{"compound": "Ba2ZrSnO6", "space_group": "No. 123", "method": "DFT (PBEsol)", "unit-cell parameter a [Å]": 4.175, "c lattice constant [Å]": 8.278, "density ρ [g cm⁻³]": 6.683, "mean nearest-neighbor separation [Å]": 2.243, "shortest O–X distance (X in the first shell) [Å]": 2.051, "longest O–neighbour distance in the first coordination sphere [Å]": 2.088}
{"compound": "lead bromide (PbBr2)", "space_group": "No. 136", "observed": "PbBr2 (Pnma): volume 30.34 Å³/atom (diffraction)", "method": "PET-OMAD-S (machine-learned potential)", "average volume per atom [Å^3/atom]": 37.5}
{"compound": "BaAl2SnO6", "space_group": "No. 121", "method": "PBE0@PBE", "computed minimum direct band gap [eV]": 3.045}
{"compound": "Li8HfO6", "space_group": "No. 148", "system": "at the lattice parameters of Li8CeO6", "method": "DFT (PBEsol)", "mean nearest-neighbor separation [Å]": 1.992, "average Hf-site bond length (6 nearest neighbors) [Å]": 2.126}
{"compound": "GaAl2BN4", "space_group": "No. 6", "method": "HSE06 hybrid DFT", "computed minimum direct band gap [eV]": 4.877}
{"compound": "Hf3TiCN3", "space_group": "No. 107", "method": "DFT (PBE)", "average volume per atom [Å^3/atom]": 11.5}
{"compound": "GaN", "space_group": "P-6m2", "observed": "GaN (P63mc): volume 11.52 Å³/atom (diffraction)", "method": "rev-vdW-DF2", "average volume per atom [Å^3/atom]": 13.6}
{"compound": "GdCo8Zn3", "space_group": "R3m", "method": "PBE+U", "max. atomic spin moment ms [μB]": 7.040}
{"compound": "TaNbN2", "space_group": "P3m1", "method": "PET-OMat-S (machine-learned potential)", "enthalpy of formation [eV per atom]": -0.75}
{"compound": "Al6PAs3Sb2", "space_group": "No. 156", "system": "at p = 2 GPa", "method": "r2SCAN meta-GGA", "electron effective mass [m_0]": 0.18}
{"compound": "HfWCSi", "space_group": "No. 160", "system": "(0001) biaxial strain, ε = -0.8%", "method": "PET-MAD-S 1.6 (machine-learned potential)", "average volume per atom [Å^3/atom]": 13.9}
{"compound": "Sr2LaNi3O7", "space_group": "No. 25", "method": "PBE+U", "enthalpy of formation [eV per atom]": -2.22}